Computed values

monoclinic In5Ga3Te2Se6 [Cm, #8], freestanding sheet, 2-layer-thick film / HSE06+D3 / theoretical band gap 1.9 eV
orthorhombic Ca2SiTe3Se [Amm2, #38] / PBEsol+D3(BJ) / theoretical band gap 0.0 eV
tetragonal VW8 [I4/mmm, #139] / DFT-HSE06 / theoretical band gap 0.0 eV
rhombohedral PtS2 [R-3m, #166], freestanding sheet, 3-layer-thick film / GW (G₀W₀@r2SCAN) / theoretical band gap 2.0 eV; vs measured: PtS2 (P-3m1): optical gap 1.6 eV (nanostructure, 1 layer)